Q: What does DFT-PBE give for ZrO2 (space group P42/nmc, No. 137)?
A: The average volume per atom is 11.6 Å³/atom.
As measured, it has a volume of 11.16 Å³/atom (diffraction).

Q: What does PET-OMAD-S (machine-learned potential) give for MgPb4SnSe4S2 (space group P2/m, No. 10)?
A: The average volume per atom is 25.8 Å³/atom.

Q: What does PBE+D3 give for carobbiite (KF)?
A: The average volume per atom is 19.6 Å³/atom.
When it is measured, the volume is 19.11 Å³/atom (diffraction).

Q: What does DFT-PBEsol give for LaRu2P2 (space group I4/mmm, No. 139)?
A: The average volume per atom is 17.1 Å³/atom.

Task: estimate the MACE-MPA-0 (machine-learned potential) result for CaGa3Si (space group I4mm, No. 107).
Answer: average volume per atom 20.6 Å³/atom

Task: estimate the DFT-PBE result for ordered Sn0.5Ge0.5O2 (space group Cmmm, No. 65).
Answer: average volume per atom 11.2 Å³/atom

Task: estimate the DFT-r2SCAN result for MnZn4Se5 (space group R3m).
Answer: average volume per atom 23.3 Å³/atom

Task: estimate the optB88-vdW result for NbZrS2Te2 (space group P2/m, No. 10).
Answer: average volume per atom 25.4 Å³/atom

Task: estimate the PET-OMat-S (machine-learned potential) result for TiV3O8 (space group P2/m, No. 10).
Answer: average volume per atom 10.4 Å³/atom

Task: estimate the DFT (LDA) result for Cd2ZnTe3 (space group C2, No. 5).
Answer: average volume per atom 31.3 Å³/atom

Task: estimate the PET-OMat-S (machine-learned potential) result for HfTiGe2Si2 (space group C2, No. 5).
Answer: average volume per atom 16.2 Å³/atom

Q: What does PET-OMat-S (machine-learned potential) give for BeZn4Se5 (space group I-4m2)?
A: The average volume per atom is 22.3 Å³/atom.